Formula  Symmetry  Case  Functional  Remark  m_e* [m₀]  experiment
Sn3S5Se  P3m1  +1% uniaxial strain along [11-20]  PBE+D3  -  0.39  -
α-NaS  -  ε = +3% along [11-20], all other strain components zero  PBEsol  -  0.35  -
TiO2  P6222  -  r2SCAN  -  1.20  TiO2 (anatase, I41/amd): electron mass = 1 m_e (single crystal)
ordered CdS0.6Se0.4  R3m, #160  at p = 8 GPa  vdW-DF2  -  0.09  -
CsAu3S2  P-3m1, #164  -  WC  -  0.36  -
Sr2SnS4  Ama2, #40  +1% [100] uniaxial strain  r2SCAN  -  0.47  -
H4MnO2BrCl  Cm, #8  -  PBE  doubtful  2.55  -
ordered W0.5Mo0.5S2  P-6m2, #187  at p = 1.5 GPa  PBE+D3(BJ)  -  0.52  -
ordered Sn0.5Ge2.5N4  R-3m, #166  -1.6% biaxial strain parallel to (11-20)  r2SCAN  -  0.23  -
BaCaTi2O6  Fm-3m  -  PBEsol  -  0.54  -
TaNbO5  P21/m, #11  -4.5% biaxial strain parallel to (001)  PBEsol  -  0.38  -
LuInGaAlO6  Cm, #8  +1.2% [010] uniaxial strain  PBE  -  0.29  -
β-BiI  C2/m, #12  +1.5% [100] uniaxial strain  PBE+D3(BJ)  -  0.16  BiI (C2/m): electron mass = 0.15 m_e (2.6e+18 carriers per cm³, in the basal plane, Shubnikov-de Haas cyclotron mass)
B3Al5N8  Cm, #8  -  PBEsol  doubtful  0.76  -
Y4InN5  Immm, #71  same cell size and shape as Sc4InN5  PBEsol  doubtful: the gap is so narrow that the bands may be inverted  0.19  -
Sc2LuAlO6  R3  -  r2SCAN  -  1.92  -